Computed values

In experiments on C9H6S2 (P-1), the volume is 11.48 Å³/atom (90 K, diffraction). According to r2SCAN+rVV10, C9H6S2 (P-1, no. 2) has an atomic volume of 11.2 Å^3/atom.

At the r2SCAN shifted to the HSE06 gap level, KPa(AsO4)2 (P-3m1) shows an ordinary-ray index of refraction at a wavelength of 589 nm of 1.71 and an index of refraction for c-polarized light (589 nm) of 1.79.